MoN2 (molybdenum nitride) (#194) was studied in r2SCAN, where its volume per atom equals 9.4 Å³ per atom. The (210) surface of Zr3Ti2Si3 (zirconium titanium silicide) (#62) was studied in r2SCAN, where its E_vac − E_F equals 3.32 eV. BeGeN2 (#4) was studied in HSE06, where its calculated minimum direct band gap equals 5.04 eV, its calculated E_g (with SOC) equals 5.04 eV, its theoretical density equals 4.99 g/cm³ and its formation energy with respect to competing phases equals -150 meV per atom. In the lab, BeGeN2 (Pmc21) shows a band gap of 4.9 eV (powder, diffuse reflectance). Within r2SCAN, intermetallic YPt2Cu7Au3 (130) (#44) is found to have an E_surf of 1.40 J m⁻². Cu6PtO8 (copper platinum oxide) (#12) was studied in HSE06, where its calculated electronic band gap equals 0.95 eV. The (10-11) surface of Pd3Ga2Sn4 (P-3m1) was studied in r2SCAN, where its E_surf equals 0.63 J m⁻². CaAcGe3 (calcium actinium germanide) (#63) was studied in r2SCAN, where its shear elastic modulus equals 30 GPa and its Young's modulus (Y) equals 78 GPa. Within r2SCAN, the (110) surface of BaCdO (P4/nmm) (remark: on (110), N next to Ba, H to Ba and O) is found to have a NH3 dissociation barrier relative to the adsorbed molecule at the r2SCAN level of 0.37 eV and an E_TS for NH3 dissociation in r2SCAN of -0.15 eV. Within r²SCAN+rVV10, Nb2BS2 (#166) is found to have a bulk modulus B_0 of 73 GPa. Hf2N3H2 (#166) was studied in r²SCAN+D4, where its E_form equals -1.30 eV atom⁻¹. intermetallic TiTaMo (11-20) (#156) was studied in r2SCAN, where its E_vac − E_F equals 4.60 eV. Ti3MoTe3O2F16 (#1) was studied in r²SCAN+rVV10, where its net spin moment equals 0.00 Bohr magnetons per atom. CsKSi2 (R3) was studied in r2SCAN, where its volume per atom equals 35.7 Å³ per atom. Sr3GaSb3 (strontium gallium antimonide) (#14) was studied in r²SCAN+rVV10, where its theoretical density equals 4.93 g/cm³, its formation energy with respect to competing phases equals -27 meV per atom and its cohesion energy equals 3.53 eV atom⁻¹. Experiment gives Sr3GaSb3 (P21/c) a density of 4.92 g/cm³ (monoclinic, from X-ray cell). intermetallic Ru2Rh2Al3Sn2 (#139) was studied in r2SCAN, where its volume per atom equals 15.7 Å³ per atom. NaHf2N3 (sodium hafnium nitride) (#164) was studied in PBEsol, where its shear elastic modulus equals 92 GPa and its Young's modulus (Y) equals 227 GPa. Within an estimate of Ce³⁺'s light (PBEsol ΔSCF and a learned potential's force constants), NaBa4Lu3H6O6 (P21/c) (site: Lu1) is found to have a predicted Stokes shift ΔS of the Ce³⁺ activator of 0.41 eV and an estimated bandwidth of each component of the Ce³⁺ emission doublet at room temperature of 346 meV. C6H12P6O2N8Cl6 (#2) was studied in HSE06, where its calculated minimum direct band gap equals 5.56 eV. Within DD-r²SCANH with spin-orbit coupling, Zn3BeTe4 (P-43m) is found to have a DD-r2SCANH minimum direct gap minus fundamental gap of 0.02 eV. KGaTe2 (potassium gallium telluride) (#15) was studied in HSE06, where its calculated electronic band gap equals 2.12 eV. FeB-type MnB (102) (#62) was studied in r2SCAN, where its E_vac − E_F equals 4.60 eV. Cu4O3(O2) (#5) was studied in r²SCAN+U+rVV10, where its bulk modulus B_0 equals 126 GPa. Within HSE06, Ca2SbI (#166) is found to have a calculated minimum direct band gap of 2.16 eV and a calculated E_g (with SOC) of 1.53 eV. Within r²SCAN+rVV10, Ba2BeSb2 (barium beryllium antimonide) (#72) is found to have an E_form of -0.96 eV atom⁻¹. The (121) surface of Na2CdSe2 (sodium cadmium selenide) (#72) was studied in r²SCAN+rVV10, where its E_surf equals 0.44 J m⁻². Within r²SCAN+rVV10, Mg2HfTe4 (magnesium hafnium telluride) (#65) is found to have an E_form of -0.95 eV atom⁻¹. Within r²SCAN+U, W2Sb4O13 (#1) (remark: the crystal is unstable) is found to have an energy cost of O2 loss of 0.71 eV per molecule. Y11AgGa20O48 (C2) was studied in r²SCANh, where its E_form equals -2.69 eV atom⁻¹. Within r2SCAN, HfMnAs (hafnium manganese arsenide) (#62) is found to have a bulk modulus B_0 of 134 GPa. Te on I's site in Al2PI3 (I-42d) was studied in r²SCAN, against HSE06's band edges, where its donor level below the CBM equals 2.64 eV, its acceptor charge transition level referenced to the VBM equals 1.03 eV, its depth of the deepest CTL from the closest band edge equals 1.03 eV, its acceptor PL peak energy equals 1.44 eV and its classical capture barrier equals 1.35 eV. Within r2SCAN, intermetallic Na3IrAu2Sn3 (11-20) (#189) is found to have an E_surf of 0.65 J m⁻². AlVO3 (R-3) was studied in r²SCAN+U+rVV10, where its volume per atom equals 9.3 Å³ per atom.